Computed values

According to HSE06, HgGa2Se4 [P-42m] has a calculated smallest direct gap of 1.588 eV. Measurements on HgGa2Se4 (thiogallate, I-4) find a smallest direct gap of 1.95 eV (300 K, optical).

At the LDA level, α-calcium fluoride (+1.5% uniaxial strain along [110], other dimensions held) shows a calculated smallest direct gap of 7.103 eV. As measured, unstrained CaF2 (Fm-3m) has a smallest direct gap of 12.1 eV (far-UV reflectance).

At the MS1 level, w-aluminum nitride (+2.25% shear strain between [0001] and [1-100]) shows a calculated smallest direct gap of 4.788 eV. Experimentally, unstrained AlN (2H, P63mc) has a band gap of 6.2 eV (direct).

According to HSE06, rock-salt InN [Fm-3m] (+0.5% uniaxial strain along [111]) has a calculated smallest direct gap of 1.886 eV, an energy relative to the unstrained cell of 0.327 meV/atom and a uniaxial stress, positive in tension of 1.682 GPa. When unstrained InN (P63mc) is measured, the band gap is 0.69 eV.

At the GLLB-SC level, ordered In0.25Al0.75P [#25] (on the lattice of InAl3As4) shows a calculated smallest direct gap of 2.878 eV.

According to optB88-vdW, 3R-molybdenum diselenide (-1.6% uniaxial strain along [0001]) has a calculated smallest direct gap of 1.440 eV. Experiment gives unstrained MoSe2 (P63/mmc) a smallest direct gap of 1.47 eV (single crystal, optical absorption).

According to HSE06, ordered Cd0.2Zn0.8S0.6Te0.4 [#160] (+1.5% biaxial strain in the (11-20) plane, other dimensions held) has a calculated smallest direct gap of 1.143 eV, an energy relative to the unstrained cell of 4.577 meV/atom and a mean in-plane stress, positive in tension of 1.927 GPa.

At the r2SCAN+D3(BJ) level, BaCu2GeS3Se [#1] shows a calculated smallest direct gap of 0.988 eV.

At the WC level, ordered Ga0.75Al0.25P0.5As0.5 [#160] shows a calculated smallest direct gap of 1.176 eV.

According to HSE06, Si3Ge [C2/m] has a calculated smallest direct gap of 1.168 eV.

At the HSE06 level, HfNb3S6 [#148] shows a calculated smallest direct gap of 1.121 eV.

According to RS-DDH, wurtzite cadmium sulfide (+2% uniaxial strain along [11-20]) has a calculated smallest direct gap of 2.235 eV. In experiments on unstrained CdS (P63mc), the band gap is 2.42 eV.